First-principles data

crystal & symmetry & system & theory & remark & result & experimental value \\
\hline
Ti3ZrS8 & P2/m & - & PBE+rVV10L & doubtful: it includes the strain energy of another functional's geometry & E_form -1.41 eV atom⁻¹ & - \\
ZnSiAs₂ & #160 & Ga_Zn center, 1 of 7 replaced & revPBE & - & D(E) averaged from about 0.4 eV below to about 0.4 eV above EF 0.163 states/eV per atom & - \\
TaMoS₄ & #187 & neutral Ta_Mo center, periodic cell with 24 atoms & PBE+rVV10L & - & D(E) averaged from about 0.4 eV below to about 0.4 eV above EF 0.448 states/eV per atom & - \\
GaSr₂SbO₆ & #127 & neutral V_Ga center, periodic cell with 40 atoms & DFT-r2SCAN & doubtful & calculated largest eigenvalue gap in the neighborhood of the Fermi level 1.929 eV & undoped GaSr2SbO6 (B-site ordered tetragonal double perovskite, I4/m): band gap = 3.83 eV (powder, 300 K, diffuse reflectance) \\